PET-OMat-S+D3(BJ) (machine-learned potential) gives 3R-MoSe2 (R3m) a volume of 19.7 Å³ per atom.
revPBE gives NiPtMnCo2Fe5 (Pm, #6) a volume of 12.6 Å³ per atom.
PET-MAD-S 1.6 (machine-learned potential) gives PbSn3Cs4I12 (Im-3m, #229) a volume of 49.0 Å³ per atom.
Experiment gives TiO2 (P42/mnm) a volume of 10.40 Å³/atom (diffraction). GGA-PBEsol gives TiO2 (Pnma, #62) a volume of 16.5 Å³ per atom.
LDA gives Ge3Sn2SiN8 (C2, #5) a volume of 11.9 Å³ per atom.
PET-MAD-S 1.6 (machine-learned potential) gives InGaPAs (Cm) a volume of 24.1 Å³ per atom.
PET-OMat-S (machine-learned potential) predicts that GeSi2 (C2/m, #12) has a volume of 21.4 Å³ per atom.
GGA-PBEsol gives Cu3Zn2Ca (Cmmm, #65) a volume of 15.4 Å³ per atom.
PBE+D3(BJ) predicts that Nb3Cl8 (P-3m1, #164) has a volume of 21.6 Å³ per atom.
SevenNet-0 (machine-learned potential) predicts that AlB2N3 (I-4m2, #119) has a volume of 7.4 Å³ per atom.
PW91 predicts that BiY2SbO7 (Imma, #74) has a volume of 14.4 Å³ per atom.
GGA-PBE gives SnGe4Te5 (Cm, #8) a volume of 29.8 Å³ per atom.
GGA-PBEsol predicts that TiMoAlC (P-3m1) has a volume of 13.3 Å³ per atom.
GGA-PBEsol gives YLaO3 (P3m1, #156) a volume of 14.7 Å³ per atom.
PET-OMAD-S+D3(BJ) (machine-learned potential) gives MoWSe3S (P3m1, #156) a volume of 18.1 Å³ per atom.
PET-OMAD-S (machine-learned potential) gives Li4Ag3NaS4 (P-43m, #215) a volume of 17.6 Å³ per atom.